Simulation summary

When InMg3Ba2 [R-3m, no. 166] is calculated with HISS, the N(E) within ~0.2 eV of EF is 0.725 states/eV per atom.
When Zr3S2Se2Te2 [C2/m] is calculated with rVV10, the volume is 27.5 Å^3/atom.
When Ni2WTi3 [P4/mmm, no. 123] (on the lattice of Ti3WIr2) is calculated with r2SCAN meta-GGA, the ρλ along the c-axis is 12.61 10⁻¹⁶ Ω m².
When ZrTi2S4Se2 [P3m1, no. 156] (+1% biaxial strain in the (0001) plane, other dimensions held) is calculated with v2-sregTM (remark: doubtful: the gap is so narrow that the bands may be crossed or inverted), the computed band gap is 0.11 eV.
We ran GFN1-xTB (tight binding) on Al4GaAs5 [I-4m2, no. 119] and found that its modulus of rigidity (Hill average) is 28.13 GPa, its Young's modulus E in the Hill approximation is 73.68 GPa, its isotropic Poisson ratio (VRH) is 0.310, its Vickers hardness predicted by an empirical model is 4.247 GPa, its aggregate compressional wave velocity VP is 4.964 km/s and its speed of sound (shear waves, polycrystal) is 2.606 km/s.
We ran HSE06 hybrid DFT on ZnO [F-43m] and found that its volume is 12.0 Å^3/atom. In the lab, ZnO (P63mc) shows a volume of 11.90 Å³/atom (298 K, diffraction).
We ran PET-OMAD-S+D3(BJ) (machine-learned potential) on SiBr4 [I-42m] (at 4 GPa) (remark: without LO-TO splitting) and found that its highest Γ-point phonon frequency is 484 cm⁻¹.
We ran GGA-PBEsol on CaMgAgLa [Imm2] and found that its crystallographic density Dx is 4.733 g/cc, its mean nearest-neighbor separation is 3.282 Å, its average distance between Mg and its 8 nearest neighbours is 3.285 Å and its average distance between Ag and its 8 nearest neighbours is 3.285 Å.